Crystal  Symmetry  Case  Functional  Remark  Result  measured
Cs3TaO8  I-42m  under biaxial strain of +3% in the (110) plane  DFT (LDA)  doubtful  hole eff. mass (directional harmonic avg.) 3.621 m_0  -
KLaHf2O6  Fm-3m  lattice parameters set to KLaTi2O6 values  DFT-PBEsol  -  calculated Eg 3.33 eV  -
HfTi3C3N  R3m  -  GFN1-xTB (tight binding)  -  lowest optical phonon frequency at Γ (imaginary shown as negative) 97.70 1/cm  -
AgCrSe2 (silver chromium diselenide)  R3m  -  DFT-PBE  without LO-TO splitting  highest phonon wavenumber at q = 0 (without LO–TO splitting) 264 1/cm  highest zone-centre phonon = 263.7 cm⁻¹ (single crystal, in the basal plane, 14 K, infrared reflectivity)
ZnRuP2  R3m  -  DFT-PBEsol  -  average volume per atom 18.4 Å³ per atom  -
HfNF  F-43m  -  DFT-PBEsol  -  static dielectric constant κ 27.2  -
CuO  P42/mmc  at 6 GPa  RPBE  -  electronic DOS in a window of about ±0.2 eV centered on the Fermi energy 0.570 states/eV per atom; mean carrier speed at the Fermi energy 2.896 10⁵ m/s  -
Rh2Pt  R32  -  MACE-MPA-0 (machine-learned potential)  -  C44 56.28 GPa; Poisson's ratio (Voigt–Reuss–Hill average) 0.339; longitudinal acoustic velocity (polycrystalline average) 4.760 km s⁻¹; vt (polycrystal) 2.349 km s⁻¹; θD from the mean sound velocity 320.9 K  -